DFT-PBE run on ordered ZnSe0.4Te0.6 in F222, I-for-Te substitution (site 1 of 2), 1/9 substitution finished: unit-cell parameter a = 6.051 Å, length of lattice vector b = 6.047 Å, c = 30.21 Å, mean distance between the dopant and its 4 nearest neighbours = 2.881 Å, change in average atomic volume = 2.078 %
DFT-PBE run on Cr2SiO4 in Fdd2, B-for-Si substitution, 1/4 substitution finished: unit-cell parameter a = 5.645 Å, length of lattice vector b = 11.03 Å, c = 9.585 Å, mean distance between the dopant and its 4 nearest neighbours = 1.511 Å, change in average atomic volume = -5.622 %
DFT-PBEsol run on Sc4In3AlN8 in Cm finished: unit-cell parameter a = 20.71 Å, length of lattice vector b = 3.190 Å, c = 5.530 Å, ρ = 6.052 g cm⁻³, mean nearest-neighbour distance = 2.205 Å, lattice parameter β (conventional cell) = 95.01 degrees
DFT-PBE run on ScInGaAlS6 in R3, Sn-for-Ga substitution, 1/4 substitution finished: unit-cell parameter a = 6.392 Å, c = 17.36 Å, mean distance between the dopant and its 6 nearest neighbours = 2.631 Å, change in average atomic volume = 1.782 %
PBE+D3(BJ) run on ordered ZrS1.5Se0.5 in P3m1 finished: unit-cell parameter a = 3.571 Å, c = 12.09 Å
DFT-PBE run on Y4MgZnSe8 in I-4m2, S-for-Se substitution (next to 1 Mg and 3 Y), 1/16 substitution finished: unit-cell parameter a = 8.185 Å, c = 11.57 Å, mean distance between the dopant and its 4 nearest neighbours = 2.689 Å, change in average atomic volume = -0.866 %
DFT-r2SCAN run on BaSe3 in P-42_1m finished: unit-cell parameter a = 7.354 Å, c = 4.280 Å; vs lab value: a = 7.287, c = 4.252 Å (single crystal, single-crystal X-ray diffraction)
DFT-PBE run on TaNbCo4 in F-43m finished: unit-cell parameter a = 6.719 Å
DFT-PBEsol run on Pt2Ga3 in P-3m1, Sn-for-Ga substitution (11-fold site), 11.1% Sn doping finished: unit-cell parameter a = 4.291 Å, c = 5.280 Å, mean distance between the dopant and its 11 nearest neighbours = 2.910 Å, change in average atomic volume = 2.986 %
DFT-PBEsol run on TiNiCd in P-62m finished: unit-cell parameter a = 7.430 Å, c = 2.804 Å, ρ = 8.137 g cm⁻³, mean nearest-neighbour distance = 2.642 Å, Cd–neighbour distance averaged over the 12 closest atoms = 2.779 Å
r2SCAN+rVV10 run on 6H-PbI2 in P3m1, Se-for-I substitution (site 3 of 6), 1/24 substitution finished: unit-cell parameter a = 4.517 Å, c = 21.24 Å, mean distance between the dopant and its 3 nearest neighbours = 2.910 Å, change in average atomic volume = -1.661 %
DFT-r2SCAN run on YScAl4N6 in Cm finished: unit-cell parameter a = 5.697 Å, length of lattice vector b = 9.967 Å, c = 5.063 Å, ρ = 3.764 g cm⁻³, mean nearest-neighbour distance = 1.933 Å, Sc–neighbour distance averaged over the 4 closest atoms = 2.143 Å
DFT-PBE run on GaAl2N3 in Pm finished: unit-cell parameter a = 5.446 Å, length of lattice vector b = 3.149 Å, c = 7.708 Å
DFT-PBE run on AlCl3, two-dimensional (2D) nanosheet finished: unit-cell parameter a = 6.030 Å, thickness d from the bottommost to the topmost atom = 2.678 Å
DFT-r2SCAN run on Sn3Se2Te in Immm finished: unit-cell parameter a = 4.335 Å, length of lattice vector b = 6.157 Å, c = 13.00 Å
DFT-PBEsol run on 2H-CuScO2 in P6_3/mmc finished: unit-cell parameter a = 3.207 Å, c = 11.32 Å, ρ = 4.627 g cm⁻³, mean nearest-neighbour distance = 1.890 Å, shortest interatomic distance = 1.817 Å; vs lab value: a = 3.223, c = 11.413 Å (delafossite, 2H)
DFT-PBE run on 2H-Si finished: unit-cell parameter a = 3.851 Å, c = 6.366 Å, ρ = 2.281 g cm⁻³, mean nearest-neighbour distance = 2.364 Å, Si–neighbour distance averaged over the 4 closest atoms = 2.368 Å; vs lab value: a = 3.8, c = 6.28 Å (δ-Si, α-La type, decompressed from β-Si); Si (Fd-3m): density = 2.34 g/cm³ (approximate)
DFT-PBEsol run on ordered Si0.5Ge0.5 in Imm2 finished: unit-cell parameter a = 3.935 Å, length of lattice vector b = 3.935 Å, c = 27.71 Å
PBE+D3(BJ) run on 2H-WS2 in P6_3/mmc, As-for-S substitution, +3% biaxial strain in the (0001) plane, 1/16 doping finished: unit-cell parameter a = 3.248 Å, c = 11.93 Å, mean distance between the dopant and its 3 nearest neighbours = 2.547 Å, change in average atomic volume = -0.648 %
PBE+D3(BJ) run on HfCl4 in P-1, Se-for-Cl substitution (2-fold site), 1/24 substitution finished: unit-cell parameter a = 6.201 Å, length of lattice vector b = 6.356 Å, c = 7.339 Å, mean distance between the dopant and its 2 nearest neighbours = 2.712 Å, change in average atomic volume = 0.229 %
DFT-r2SCAN run on Al4As3P in P-43m, Zn substituting for Al, 1 in 16 finished: unit-cell parameter a = 5.622 Å, mean distance between the dopant and its 4 nearest neighbours = 2.433 Å, change in average atomic volume = -0.129 %
DFT-PBEsol run on W, Nb on a lattice site, 3.12% Nb doping finished: unit-cell parameter a = 3.159 Å, mean distance between the dopant and its 8 nearest neighbours = 2.748 Å, change in average atomic volume = 0.395 %
DFT-PBE run on Na3ClI2 in P-3m1 finished: unit-cell parameter a = 4.419 Å, c = 10.84 Å
DFT-PBEsol run on full-Heusler Co2FeAl finished: unit-cell parameter a = 5.642 Å, ρ = 7.422 g cm⁻³, mean nearest-neighbour distance = 2.443 Å, shortest interatomic distance = 2.443 Å; vs lab value: a = 5.73 Å (Heusler)